1. Tl₂VCS (No. 187), AFM stacking of FM (10-11) layers: LDA cell volume per atom 18.7 Å³ per atom
2. Ni₃Au (No. 166), +0.75% shear deformation between [1-100] and [11-20]: SevenNet-l3i5 (machine-learned potential) strain energy E_s 0.137 meV atom⁻¹, shear stress component 0.446 GPa
3. ceria (CeO2) (Fm-3m), +3% uniaxial strain along [111]: HSE06 calculated band-gap energy 3.44 eV [experiment: unstrained CeO2 (Fm-3m): band gap = 3.19 eV]
4. ordered Mg₀.₅Zn₀.₅O (No. 187), -1% (10-10) biaxial strain: WC cell volume per atom 11.1 Å³ per atom
5. PbSi₉ (No. 82), +1.8% shear deformation between [110] and [001]: PBE (remark: doubtful) electron band mass 0.27 mₑ
6. GdSmCo₁₇ (No. 160): PBE+U cell volume per atom 12.8 Å³ per atom
7. delta′-NbN (No. 194): TPSS (remark: doubtful: it includes the strain energy of another functional's geometry) energy relative to wurtzite -462.5 meV atom⁻¹
8. HfPtSi (No. 216): r2SCAN electron band mass 1.11 mₑ
9. WTe2, sheet, +3% uniaxial strain along a shortest lattice vector: PBEsol valence band maximum below the vacuum level 4.80 eV
10. fcc Ir (Fm-3m): PBEsol D(E) averaged from about 0.2 eV below to about 0.2 eV above E_F 0.890 states/eV per atom, mean carrier speed at the Fermi energy 8.085 10⁵ m/s, Hill-averaged shear modulus G_H 244.0 GPa, Young's modulus (Voigt–Reuss–Hill average) 605.0 GPa, second-order elastic constant C11 644.3 GPa, second-order elastic constant C12 258.9 GPa [experiment: shear modulus = 210 GPa (fcc), Young's modulus = 530 GPa, C11 = 580 GPa (single crystal, 300 K), C12 = 242 GPa (single crystal, 300 K)]
11. ZnHgTe2 (R3m), -2% biaxial strain in the (0001) plane: PET-OMAD-S (machine-learned potential) cell volume per atom 30.5 Å³ per atom
12. Cd3S2Se (P-3m1), +1.5% biaxial strain in the (10-10) plane: PBEsol cell volume per atom 20.9 Å³ per atom
13. ordered Ge₀.₅Si₀.₅O₂ (No. 113), -1.2% (001) biaxial strain: HSE06@PBE calculated smallest direct gap 5.124 eV
14. SrSnO3 (P4/mbm): PBE a-axis lattice constant 5.745 Å, cell parameter along the c axis 4.180 Å, D_calc 6.122 g cm⁻³, nearest-neighbor distance averaged over all atoms 2.190 Å [experiment: SrSnO3 (perovskite, Pnma): density = 6.434 g/cm³ (from unit-cell volume)]
15. CuPt-ordered In₀.₅Al₀.₅P (No. 160): PBE D_calc 3.597 g cm⁻³, nearest-neighbor distance averaged over all atoms 2.428 Å
16. ordered PtPdGe₀.₅Si₁.₅ (No. 6): PBE average of the 10 shortest interatomic distances from the Pd site 2.708 Å